Simulation summary

Task: estimate the GGA-PBE result for ordered Sn₀.₅Ge₀.₅O₂ (110) (I4₁md) (4.6 Å thin film).
Answer: valence band maximum below the vacuum level 8.21 eV

Q: What does rev-vdW-DF2 give for a nanosheet of BN (Fmm2) (1 monolayer)?
A: The valence band maximum below the vacuum level is 5.98 eV.

Q: What does LDA give for a nanosheet of WS₂ (P6₃/mmc) (N = 2 layers)?
A: The valence band maximum below the vacuum level is 5.19 eV.
In experiments on WS2 (R3m), the ionisation energy is 5.74 eV (film, 1 layer).

Task: estimate the GGA-PBE result for a sheet of α-GeSe (Pnma) (1 layer).
Answer: valence band maximum below the vacuum level 4.47 eV
Experiment gives GeSe (orthorhombic layered, Pnma) an ionisation energy of 5.48 eV (XPS).

Q: What does r²SCAN give for a nanosheet of Al₂GaSe₂S?
A: The valence band maximum below the vacuum level is 6.19 eV.

Q: What does GGA-PBEsol give for α-cristobalite SiO₂ (001) (7.1 Å thin film)?
A: The valence band maximum below the vacuum level is 7.80 eV.
In experiments on SiO2 (amorphous), the ionisation energy is 9.4 eV.

Task: estimate the PBE+D3 result for ordered Mg₀.₅Cd₀.₂₅Zn₀.₂₅O (112̄0) (P3m1) (5.0 Å thin film).
Answer: valence band maximum below the vacuum level 5.64 eV

Task: estimate the RPBE result for Sc₂TiSiO₇ (010) (Cm) (13.2 Å thin film).
Answer: valence band maximum below the vacuum level 5.97 eV

Task: estimate the GGA-PBEsol result for rocksalt SnTe (001) (Fm3̄m) (15.7 Å thin film).
Answer: valence band maximum below the vacuum level 4.06 eV

Task: estimate the r²SCAN result for the (11-20) surface of SnGeSi4 (P3m1) (8.1 Å film, hydrogen-capped).
Answer: valence band maximum below the vacuum level 4.79 eV

Q: What does GGA-PBEsol give for ordered Hf₀.₅Ti₀.₅O₂ (110) (Pmc2₁) (7.1 Å thin film)?
A: The valence band maximum below the vacuum level is 7.60 eV.

Task: estimate the GGA-PBE result for a nanosheet of ordered PtSe₀.₇₅S₀.₇₅Te₀.₅ (remark: doubtful).
Answer: valence band maximum below the vacuum level 4.71 eV

Q: What does PBEsol+D3 give for Al₂NP (112̄0) (P3m1) (3.5 Å thin film)?
A: The valence band maximum below the vacuum level is 5.61 eV.

Q: What does LDA give for beta-NaBH₄ (001) (P4₂/nmc) (8.7 Å thin film)?
A: The valence band maximum below the vacuum level is 6.83 eV.

Q: What does LDA give for Zn₃S₂Se (100) (Imm2) (7.7 Å thin film)?
A: The valence band maximum below the vacuum level is 6.12 eV.

Q: What does GGA-PBE give for A-La₂O₃ (0001) (18.1 Å thin film)?
A: The valence band maximum below the vacuum level is 5.34 eV.